Computed values

crystal, space group, case, expt., theory, remark, result
orthorhombic Au2 Cl5 Cs2 I1, "Pmm2, orthorhombic", -, -, r²SCAN, -, formation energy -1.20 eV per atom
tetragonal As1 Mn1 Na1, "P4/nmm, tetragonal", -, "ordered moment = 4.01 μB (powder, for Mn, 14 K, neutron diffraction)", r²SCAN+rVV10, -, largest atomic moment 3.93 μB; magnetisation 0.00 T; lead of parallel spins over the best other order -474 meV per magnetic atom
tetragonal bismuth tellurochloride, "P4/nmm, tetragonal", -, "BiTeCl (polar hexagonal layered, P63mc): band gap = 0.7 eV (optical spectroscopy)", r²SCAN+rVV10, -, calculated band gap 0.78 eV
orthorhombic chloryl fluoride, "P2₁2₁2₁, orthorhombic", -, -, r²SCAN+D4, -, density 2.32 g/cm³; energy above competing phases -7 meV/atom
rhombohedral As1 Ta2 Te2, "R3̄m, rhombohedral", -, -, r²SCAN+rVV10, -, density 9.94 g/cm³; energy above competing phases 33 meV/atom; cohesive energy 5.44 eV/atom; states at Fermi level 0.50 per eV per atom
cubic cesium tin fluoride, "P2₁3, cubic", -, "CsSnF3 (P21/c): volume = 22.72 Å³/atom (296 K, diffraction)", r²SCAN+rVV10, -, volume 25.7 Å³ per atom
trigonal I1 Ir1 Y1, "P3̄m1, trigonal", -, -, r²SCAN+rVV10, -, calculated band gap 0.00 eV
Sn5O6, P21/c, -, -, r²SCAN+rVV10, -, density 6.05 g/cm³; energy above competing phases 39 meV/atom; cohesive energy 4.69 eV/atom
Mn3CoAs2, P4/nmm, -, -, r²SCAN, -, calculated band gap 0.00 eV
hexagonal perovskite rubidium cobalt trichloride, "P6₃/mmc, hexagonal", -, -, PBEsol+DMFT at 600 K, -, magnetic ions' share of the states at the poorer edge of that gap 86 %
cubic F6 Li1 Lu1 Rb2, "Fm3̄m, cubic", -, -, "PBEsol, harmonic", -, "lowest optical phonon at Γ (negative if imaginary) by PBEsol 74 cm⁻¹; highest phonon at Γ without the LO shift by PBEsol 491 cm⁻¹; lowest phonon among the waves that double the cell (negative if imaginary) by PBEsol 42 cm⁻¹; most imaginary phonon (negative, or 0 if there is none) by PBEsol 0 cm⁻¹; top of the phonon spectrum by PBEsol 491 cm⁻¹; mean phonon frequency by PBEsol 198 cm⁻¹"
rhombohedral cesium manganese chloride, "R3̄m, rhombohedral", -, "density = 3.49 g/cm³ (CsMnCl3 I (rhombohedral, 9-layer), X-ray density)", r²SCAN+rVV10, -, density 3.62 g/cm³; energy above competing phases -28 meV/atom; cohesive energy 3.67 eV/atom
rhombohedral Br2 Gd2 Se1, "R3̄m, rhombohedral", -, -, r²SCAN+rVV10, -, largest atomic moment 7.06 μB; magnetisation 0.00 T; size of the spin polarisation at Fermi level 0.0 %; lead of parallel spins over the best other order -44 meV per magnetic atom
BaThI6, P-31c, -, -, r²SCAN+rVV10, -, density 4.83 g/cm³; energy above competing phases 67 meV/atom; cohesive energy 3.76 eV/atom
Cs2GeSe3, C2/m, -, Cs2GeSe3 (monoclinic): density = 4.248 g/cm³ (X-ray density), PBE, -, density 3.92 g/cm³; energy above competing phases -50 meV/atom; cohesive energy 3.09 eV/atom
rhombohedral B2 Gd3 Ir7, "R3̄m, rhombohedral", -, -, r²SCAN, -, net magnetic moment 1.79 μB per atom
Cs7Fe2Cl11, C2/m, -, -, r²SCAN+U+rVV10, -, formation energy -1.96 eV per atom
tetragonal Be1 Nb1 Si1, "P4/nmm, tetragonal", -, -, r²SCAN, -, volume 13.0 Å³ per atom
BN, R3m, -, "BN (hexagonal layered, P63/mmc): smallest direct gap = 6.36 eV (film, 300 K, photocurrent excitation spectroscopy)", HSE06, -, calculated least direct gap 9.14 eV
tetragonal Cr2 H6 Ti1, "I4/mmm, tetragonal", NM calculation, -, r²SCAN, -, volume 6.0 Å³ per atom
rhombohedral B2 Li2 O1, "R3̄m, rhombohedral", -, -, PBE, -, density 2.26 g/cm³; energy above competing phases 539 meV/atom; cohesive energy 4.42 eV/atom; states at Fermi level 0.15 per eV per atom
tetragonal Au1 Cs3 Pb4, "P4̄m2, tetragonal", -, -, HSE06, -, calculated band gap 0.37 eV
tetragonal Co2 Cs1 F7, "P4/mmm, tetragonal", -, -, "r²SCAN+U fit to orders, Monte Carlo", -, Néel temperature by the fit to orders 392 K
hexagonal Co3 Ni1, "P6₃/mmc, hexagonal", -, -, r²SCAN, -, largest atomic moment 1.94 μB; magnetisation 1.67 T; size of the spin polarisation at Fermi level 48 %; lead of parallel spins over the best other order 122 meV per magnetic atom
tetragonal Ag3 Se4 Ta1, "I4̄2m, tetragonal", -, -, PBE, -, net magnetic moment 0.00 μB per atom
SrLa2Ru, Pnma, -, -, r²SCAN, -, volume 35.1 Å³ per atom
tetragonal Au4 Ba1 Ga4, "I422, tetragonal", -, -, r²SCAN, -, volume 21.7 Å³ per atom
rhombohedral Cd1 Hf2 O6 Sr1, "R3, rhombohedral", -, -, r²SCAN+rVV10, -, density 8.27 g/cm³; energy above competing phases 40 meV/atom; cohesive energy 6.62 eV/atom
AgF3, R-3c, -, -, PBE, -, volume 16.9 Å³ per atom
monoclinic Cr5 Cs6 S8, "Cm, monoclinic", -, -, r²SCAN, -, volume 32.0 Å³ per atom
trigonal I6 Ti1 V2, "P3̄m1, trigonal", -, -, r²SCAN+U+rVV10, the magnetic order is undecided, net magnetic moment 0.00 μB per atom
triclinic Bi1 F7 Xe1, "P1, triclinic", -, -, r²SCAN+D4, -, calculated band gap 2.98 eV